Calculated properties

Task: estimate the r²SCAN+U result for HgVO₃ (Pnma, no. 62).
Answer: volume 11 Å³ per atom

Task: estimate the r2SCAN result for A-type dysprosium oxide.
Answer: volume 13 Å³ per atom
Experimentally, Dy2O3 (Ia-3) has a volume of 15.01 Å³/atom (diffraction).

Q: What does r²SCAN+U give for Mn₂GeO₆ (P4₂/mnm, no. 136)?
A: The volume is 9 Å³ per atom.

Task: estimate the r2SCAN result for Ni₂₁Ga₇B (R3̄, no. 148).
Answer: volume 11 Å³ per atom